With MS2, we obtain for hexagonal TaB2 (space group #191) (using the VB2 cell parameters) a density of states N(E) averaged over approximately EF ± 0.2 eV of 0.242 states/eV per atom and a ⟨vF⟩ of 10.83 10⁵ m/s. Calculations on orthorhombic AlGa2As3 (space group #44) (uniaxially strained by +2% along [010]) with PET-OMAD-S (machine-learned potential) yield an E(ε) − E(0) of 2.603 meV/atom and a uniaxial tensile stress (negative in compression) of 1.826 GPa. Calculations on SeS (space group P1) (P1 order with 67% unlike pairs) with PBE+D3(BJ) yield a calculated min. direct gap of 1.214 eV. With PBEsol, we obtain for trigonal CoFeMn (space group #156) (uniaxially strained by +1.6% along [11-20]) (remark: doubtful) a magnetic moment of 0.09 Bohr magnetons per atom. Calculations on orthorhombic NiFe (space group #59) with SevenNet-l3i5 (machine-learned potential) (remark: doubtful: it relaxed to a cell whose proportions differ from the given one's by over 8%) yield a V/N of 11.3 Å3/atom. In the lab, NiFe (P4/mmm) shows a volume of 11.49 Å³/atom (diffraction). Calculations on hexagonal Co3Al (space group #187) (using the FeCo3 cell parameters) with PBE yield a magnetic moment of 1.03 Bohr magnetons per atom. Calculations on HfZr2Nb2N5 (space group R3m) (+0.5% uniaxial strain along [0001]) with r2SCAN yield a V/N of 11.4 Å3/atom. With EAM (force field), we obtain for NiCu3 (space group Fm-3m) (remark: without LO-TO splitting) a maximum zone-center phonon frequency (no LO-TO splitting) of 227 cm^-1. With r2SCAN, we obtain for ZrW3C4 (space group R-3m) a bulk modulus B of 340 GPa. Calculations on AlIn2GaAs4 (space group P-42m) with r2SCAN yield a V/N of 25.5 Å3/atom. With optB88-vdW, we obtain for rhombohedral ordered AlAs0.5Sb0.5 (space group #160) (uniaxially strained by +2% along [11-20]) an E(ε) − E(0) of 2.887 meV/atom and a uniaxial tensile stress (negative in compression) of 1.699 GPa. Calculations on cubic SnCe3 (space group #221) with r2SCAN yield a density of states N(E) averaged over approximately EF ± 0.2 eV of 1.873 states/eV per atom, a ⟨vF⟩ of 2.152 10⁵ m/s, a spin polarization near EF of 26.74 % and a largest local magnetic moment (spin contribution) of 0.907 μ_B.